Simulation summary

Formula  Symmetry  Case  Method  Remark  Result  observed
monoclinic Cd₄Hg₂Se₂TeS₃  #5  -  rev-vdW-DF2  doubtful: the gap is so narrow that the bands may be crossed or inverted  calculated bandgap 0.13 eV  -
trigonal Sc₂Se₃ (scandium(III) selenide)  #164  -  HSE06+D3(BJ)  -  calculated direct band gap 2.798 eV; hole effective mass (harmonic mean over directions) 0.653 m_e  Sc2Se3 (Fddd): band gap = 2.13 eV
tetragonal Ti₄MoCo₃  #123  -  EAM (force field)  without LO-TO splitting  top zone-centre optical mode 268 cm^-1  -
tetragonal RhIn₆  #123  -  DFT-PBEsol  -  density of states within about 0.2 eV of the Fermi energy 0.471 states/eV per atom; modulus of rigidity (Hill average) 5.27 GPa; isotropic Young's modulus in the Voigt–Reuss–Hill (VRH) scheme 15.37 GPa; C11 78.80 GPa; C12 53.15 GPa; C13 55.71 GPa  -
tetragonal AuGaSe₂  #115  -  SevenNet-l3i5 (machine-learned potential)  -  lowest optical phonon frequency at Γ (imaginary shown as negative) -35.44 cm^-1  -
cubic LiCo₂Si  #225  -  DFT-HSE06  without LO-TO splitting  top zone-centre optical mode 565 cm^-1  -
2H-barium nickelate  #194  under biaxial strain of +0.75% in the (101̄0) plane  DFT-PBEsol  -  strain energy per atom 0.966 meV/atom; ⟨σ_∥⟩ (tension positive) 1.577 GPa  -
monoclinic BeCdZn₂S₄  #8  -  DFT-r2SCAN  -  D_calc 4.046 g/cm3; average nearest-neighbor distance ⟨d_NN⟩ 2.248 angstrom; length of lattice vector a 12.67 angstrom; b-axis length 3.784 angstrom; unit cell dimension c 6.604 angstrom; interaxial angle β in the conventional cell 99.55 deg  -
rhombohedral ordered Mg₀.₇₅Cd₀.₂₅S  #166  -  DFT-PBEsol  -  lowest optical phonon frequency at Γ (imaginary shown as negative) 82.57 cm^-1; ε_∞ (isotropic average) 6.271; long-wavelength refractive index n_∞ averaged over polarisation directions 2.504; Δn (n_e − n_o) -0.007  -
cubic potassium tantalate  -  uniaxially strained by +1.5% along [110]  DFT-PBEsol  -  strain energy per atom 2.395 meV/atom; uniaxial stress (tension positive) 4.227 GPa  -
cubic Nb₆InBi  #200  -  DFT-PBEsol  -  compression modulus 169 GPa  -
cubic C (carbon)  #227  under biaxial strain of -1.5% in the (110) plane  DFT-HSE06  -  calculated bandgap 5.19 eV  unstrained C (diamond, Fd-3m): band gap = 5.5 eV
tetragonal MgNa₂SiSe₄  #121  -  DFT-HSE06  -  calculated direct band gap 2.866 eV  -
2H-tin disulfide  #164  at 1.5 GPa  DFT (LDA)  -  V/N 20.8 Å³ per atom  -
tetragonal ScTiGe  #129  -  DFT-PBEsol  -  density of states within about 0.4 eV of the Fermi energy 0.889 states/eV per atom; largest normal-mode wavenumber at the simulation cell's Brillouin-zone center 309.3 cm^-1  -
trigonal Al₃As₂Sb  #156  under biaxial strain of -1% in the (0001) plane  PET-MAD-S 1.6 (machine-learned potential)  -  strain energy per atom 2.108 meV/atom; ⟨σ_∥⟩ (tension positive) -1.366 GPa  -
HfZrTi2N2  Pm  -  PET-MAD-S 1.6 (machine-learned potential)  -  V/N 13.9 Å³ per atom  -
tetragonal WRuPtNi  #119  -  DFT-PBEsol  -  formation energy -0.17 eV per atom  -
tetragonal FeCoNi₂  #123  under biaxial strain of +1% in the (001) plane  r2SCAN+SOC  -  net magnetic moment μ 1.49 μB per atom  -
Pt2NiGa  P4/mmm  +2.25% shear strain between [001] and [100]  DFT-r2SCAN  -  average nearest-neighbor distance ⟨d_NN⟩ 2.631 angstrom; distance from nickel to the closest atom in its first coordination shell 2.631 angstrom; maximum distance from Ni to its first-shell neighbors 2.755 angstrom  -
TiSi  P63/mmc  -  PET-OMAD-S (machine-learned potential)  -  formation energy -0.58 eV per atom  TiSi (Pnma): formation enthalpy = -164.6 kJ/mol (298 K)
Ga3AlSbP2N  Pmm2  -  MACE-MPA-0 (machine-learned potential)  -  polycrystalline longitudinal sound velocity 5.200 km/s; aggregate shear-wave velocity V_S 2.825 km/s; θ_D from elastic constants 349.0 K  -
rhombohedral Pb₂CdSnS₄  #160  -  optB88-vdW  -  electron effective mass 0.18 m_e  -
rhombohedral GdAuF₆  #148  -  DFT-PBEsol  doubtful  hole effective mass (harmonic mean over directions) 1.822 m_e  -